Calculated properties

formula  space group  system  experiment  functional  remark  result
Al3S2  R32  -  -  SCAN  -  theoretical E_gap 0.0 eV
LaLiSi3  I4mm  -  -  PET-MAD-S 1.6 (machine-learned potential)  -  ΔHf -0.3 eV per atom
zinc-blende ZnSe  F-43m  -  volume 22.76 Å³/atom (diffraction)  WC  -  volume per atom 22 Å3/atom
C3V2Zr  I4/mmm  -  -  PET-OMat-S (machine-learned potential)  -  lowest zone-center optical phonon frequency (negative if imaginary) 199.5 cm-1
LaSc3As4  Pm-3m  -  -  LDA  -  GH 51.79 GPa; Hill-averaged Young's modulus 129.6 GPa; largest normal-mode wavenumber at the simulation cell's Brillouin-zone center 259.1 cm-1; νH 0.251; vL (polycrystal) 5.329 km/s; aggregate shear-wave velocity VS 3.073 km/s
LaP2Ru2  I4/mmm  using the LaRu2Si2 cell parameters  unstrained LaP2Ru2 (I4/mmm): band gap 0 eV (a metal, no gap)  r2SCAN  -  theoretical E_gap 0.0 eV
PtTa2W  P4/mmm  -  -  PBEsol  -  bulk modulus K 264 GPa
CaCN2  R-3m  -  -  HSE06@PBE  -  theoretical E_gap 4.8 eV
fcc calcium  Fm-3m  (001) plane strained biaxially by -4.5%  -  r2SCAN  -  DOS within ~0.2 eV of EF 1.171 states/eV per atom; average band velocity magnitude at EF 4.302 10⁵ m/s; isotropically averaged Drude plasma energy 4.498 eV; intraband plasma frequency ωp (E ∥ ab) 4.521 eV; c-axis Drude plasma frequency 4.451 eV; directionally averaged resistivity–mean free path product 12.96 10⁻¹⁶ Ω m²
AlIn3P4  P-43m  -  -  PBEsol  -  theoretical density 4.290 g/cm^3; average nearest-neighbor distance ⟨dNN⟩ 2.443 angstrom; lattice parameter a 5.766 angstrom; avg. distance from In to its 4 NNs 2.536 angstrom; avg. distance from Al to its 4 NNs 2.387 angstrom
α-GeTe  R3m  at 1 GPa  GeTe (R3m) at ambient pressure: shear modulus 20 GPa (resonant ultrasound spectroscopy at room temperature), Young's modulus 50.9 GPa (resonant ultrasound spectroscopy at room temperature)  PBEsol  -  GH 36.73 GPa; Hill-averaged Young's modulus 88.42 GPa; elastic stiffness constant C11 114.0 GPa; elastic stiffness constant C12 21.16 GPa; elastic stiffness constant C13 30.60 GPa
AlCNbP  P3m1  -  -  PBEsol  -  elastic stiffness constant C13 61.41 GPa; elastic stiffness constant C33 230.5 GPa; elastic stiffness constant C44 49.32 GPa; isotropically averaged Drude plasma energy 4.269 eV; intraband plasma frequency ωp (E ∥ ab) 3.691 eV; c-axis Drude plasma frequency 5.238 eV
ordered ScSb0.5P0.5  P4/mmm  -  -  PET-OMAD-S (machine-learned potential)  -  bulk modulus K 85 GPa
wurtzite beryllium oxide  P63mc  -  band gap 10.4 eV  rSCAN  -  theoretical E_gap 8.6 eV
rock-salt SrSe  Fm-3m  +1.5% uniaxial strain along [001]  -  optB86b-vdW  doubtful  me* 0.39 mₑ
rock-salt CaTe  Fm-3m  -  optical gap 4.1 eV  GW (G0W0 from PBE)  -  theoretical E_gap 2.8 eV